monoclinic CaNi2O6Si (Cc) / PBE+U / net magnetization: 0.0 Bohr magnetons per atom
cubic GaLi (Fd-3m) / PBE / density: 4.164 g/cm³ / average nearest-neighbor distance: 2.708 angstrom / lattice constant a: 6.254 angstrom / average Ga-site bond length (8 nearest neighbors): 2.708 angstrom [lab value: a = 6.207 Å (NaTl type (B32))]
orthorhombic Ge2MnO7Sc (Cmme) / PBE+U / formation energy from the elements: -2.5 eV per atom
tetragonal Ag6BrClCr2O8 (P4mm), [100] axis strained uniaxially by -3% / LDA / calculated band-gap energy: 0.6 eV
HfZrCoP (P21/m), -0.75% uniaxial strain along [100] / PBE / density of states within about 0.2 eV of the Fermi energy: 0.801 states/eV per atom / energy difference ΔE with respect to the unstrained lattice: 0.708 meV/atom / stress along the uniaxial loading direction (positive for tension): -1.676 GPa
Y3GeN3O2 (Fmm2), +1.5% biaxial strain in the (001) plane / CHGNet 0.3.0 (machine-learned potential) / energy difference ΔE with respect to the unstrained lattice: 3.460 meV/atom / mean in-plane stress (negative in compression): 2.760 GPa
tetragonal KORb (P4/nmm) / PBEsol / calculated band-gap energy: 1.5 eV
tetragonal perovskite lead titanium oxide, [001] axis strained uniaxially by +0.8% / revPBE / average volume per atom: 15 Å3/atom [lab value: unstrained PbTiO3 (P4mm): volume = 12.68 Å³/atom (298 K, diffraction)]
infinite-layer CaCoO2 (P4/mmm) / PBEsol / net magnetization: 0.5 Bohr magnetons per atom
tetragonal CaO6PbTi2 (P4mm) / MACE-MPA-0 (machine-learned potential) / average volume per atom: 14 Å3/atom
monoclinic Cd3S5SeZn3 (Cm) / GLLB-SC / hole effective mass m_h* harmonically averaged over directions: 0.423 mₑ
tetragonal BaCaO8W2 (I-4), (001) in-plane biaxial strain of -1.5% / HSE06@PBE / calculated band-gap energy: 6.1 eV